Simulation summary

Q: What does PET-OMAD-S (machine-learned potential) give for NbRuSb (F-43m, cubic) (constrained to the NbFeSb lattice) (remark: without LO-TO splitting)?
A: The top zone-centre optical mode is 283 cm-1.

Q: What does PBEsol give for MoTaW2 (P4/mmm, tetragonal) (remark: without LO-TO splitting)?
A: The top zone-centre optical mode is 235 cm-1.

Q: What does PET-OMAD-S (machine-learned potential) give for HfPdSi (Pnma, orthorhombic) (remark: without LO-TO splitting)?
A: The top zone-centre optical mode is 359 cm-1.

Task: estimate the PET-OMAD-S (machine-learned potential) result for Co2ZrSi2 (I4/mmm, tetragonal) (remark: without LO-TO splitting).
Answer: top zone-centre optical mode 505 cm-1

Q: What does PBEsol give for fluorite-type PtSn2 (remark: without LO-TO splitting)?
A: The top zone-centre optical mode is 144 cm-1.

Task: estimate the PBEsol result for RbLuS2 (R-3m) (remark: without LO-TO splitting).
Answer: top zone-centre optical mode 280 cm-1

Task: estimate the PBEsol result for Mo2TaWN2 (P4mm, tetragonal) (remark: without LO-TO splitting).
Answer: top zone-centre optical mode 610 cm-1

Q: What does WC give for CaCN2 (R-3m) (+1.5% biaxial strain in the (0001) plane, other dimensions held) (remark: without LO-TO splitting)?
A: The top zone-centre optical mode is 2041 cm-1.
In the lab, unstrained CaCN2 (R-3m) shows a highest zone-centre phonon of 2031 cm⁻¹ (powder, IR absorption).

Task: estimate the PBE+D3 result for dicopper oxide (Pn-3m, cubic) (remark: without LO-TO splitting).
Answer: top zone-centre optical mode 646 cm-1
Experimentally, it has a highest zone-centre phonon of 605 cm⁻¹ (cuprite, single crystal, infrared reflectance with Kramers-Kronig transformation).

Q: What does PET-OMat-S (machine-learned potential) give for ordered Sc0.25In0.25Al0.5N (R3m, rhombohedral) (remark: without LO-TO splitting)?
A: The top zone-centre optical mode is 693 cm-1.

Task: estimate the PBEsol result for NaCl-type caesium fluoride (P = 6 GPa) (remark: without LO-TO splitting).
Answer: top zone-centre optical mode 178 cm-1
When CsF (Fm-3m) is measured, the highest zone-centre phonon is 127 cm⁻¹ (film, far-infrared transmission).

Task: estimate the PBEsol result for lonsdaleite germanium (initially hexagonal diamond) (remark: without LO-TO splitting).
Answer: top zone-centre optical mode 285 cm-1
In the lab, Ge (P63/mmc) shows a highest zone-centre phonon of 299 cm⁻¹ (4-layer polytype, powder, Raman).

Task: estimate the MACE-MPA-0 (machine-learned potential) result for NbPt (P63/mmc, hexagonal) (remark: without LO-TO splitting).
Answer: top zone-centre optical mode 182 cm-1

Q: What does PET-MAD-S 1.6 (machine-learned potential) give for HfZr2CN2 (P3m1, trigonal) (remark: without LO-TO splitting)?
A: The top zone-centre optical mode is 566 cm-1.

Q: What does PET-MAD-S 1.6+D3(BJ) (machine-learned potential) give for AlBNP (P3m1) (-1.5% uniaxial strain along [1-100], other dimensions held) (remark: without LO-TO splitting)?
A: The top zone-centre optical mode is 819 cm-1.

Task: estimate the PBEsol result for hcp Cd (P63/mmc) (at 4 GPa) (remark: without LO-TO splitting).
Answer: top zone-centre optical mode 135 cm-1

Task: estimate the PBEsol result for AlB2-type zirconium boride (remark: without LO-TO splitting).
Answer: top zone-centre optical mode 788 cm-1

Task: estimate the PBE+D3(BJ) result for rocksalt barium sulphide (Fm-3m, cubic) (remark: without LO-TO splitting).
Answer: top zone-centre optical mode 152 cm-1
When it is measured, the highest zone-centre phonon is 150 cm⁻¹ (infrared reflection TO mode).

Q: What does GFN1-xTB (tight binding) give for zincblende Si0.5Ge0.5 (F-43m, cubic) (-0.8% (001) biaxial strain) (remark: without LO-TO splitting)?
A: The top zone-centre optical mode is 338 cm-1.
In the lab, Si0.5Ge0.5 (diamond-type random alloy, Fd-3m) shows a highest zone-centre phonon of 490 cm⁻¹ (film, 300 K, Raman scattering).

Task: estimate the PET-OMAD-S (machine-learned potential) result for HfCu2In (Fm-3m, cubic) (remark: without LO-TO splitting).
Answer: top zone-centre optical mode 171 cm-1

Task: estimate the PET-OMAD-S (machine-learned potential) result for rock-salt TiC (Fm-3m) (at 3 GPa) (remark: without LO-TO splitting).
Answer: top zone-centre optical mode 525 cm-1

Task: estimate the r2SCAN result for L12 TiPd3 (remark: without LO-TO splitting).
Answer: top zone-centre optical mode 215 cm-1

Q: What does PBEsol give for MoAlN2 (P3m1) (remark: without LO-TO splitting)?
A: The top zone-centre optical mode is 732 cm-1.

Task: estimate the PBEsol result for cubic Laves phase LuAl2 (Fd-3m, cubic) (remark: without LO-TO splitting).
Answer: top zone-centre optical mode 431 cm-1

Q: What does PBEsol give for Pt2Si3 (P-3m1) (remark: without LO-TO splitting)?
A: The top zone-centre optical mode is 318 cm-1.

Task: estimate the PET-OMAD-S (machine-learned potential) result for delafossite copper(I) aluminate (R-3m, rhombohedral) (+1% (0001) biaxial strain) (remark: without LO-TO splitting).
Answer: top zone-centre optical mode 740 cm-1
In experiments on unstrained CuAlO2 (delafossite, R-3m), the highest zone-centre phonon is 767 cm⁻¹ (powder, Raman spectroscopy).

Task: estimate the PET-OMAD-S (machine-learned potential) result for BaScGeH (P-6m2, hexagonal) (remark: without LO-TO splitting).
Answer: top zone-centre optical mode 766 cm-1

Q: What does LDA give for RbYS2 (R-3m, rhombohedral) (remark: without LO-TO splitting)?
A: The top zone-centre optical mode is 276 cm-1.

Q: What does SevenNet-l3i5 (machine-learned potential) give for Ta3VC4 (Cmmm, orthorhombic) (remark: without LO-TO splitting)?
A: The top zone-centre optical mode is 674 cm-1.

Task: estimate the PBEsol result for W2Nb (I4/mmm, tetragonal) (remark: without LO-TO splitting).
Answer: top zone-centre optical mode 251 cm-1

Q: What does PBEsol give for zincblende gallium(III) arsenide (F-43m, cubic) (uniaxial strain ε = -2.4% along [110]) (remark: without LO-TO splitting)?
A: The top zone-centre optical mode is 274 cm-1.
When unstrained GaAs (F-43m) is measured, the highest zone-centre phonon is 269.1 cm⁻¹ (polycrystal, 295 K, micro-Raman).

Task: estimate the PBEsol result for SrPd2Ge2 (I4/mmm, tetragonal) (remark: without LO-TO splitting).
Answer: top zone-centre optical mode 208 cm-1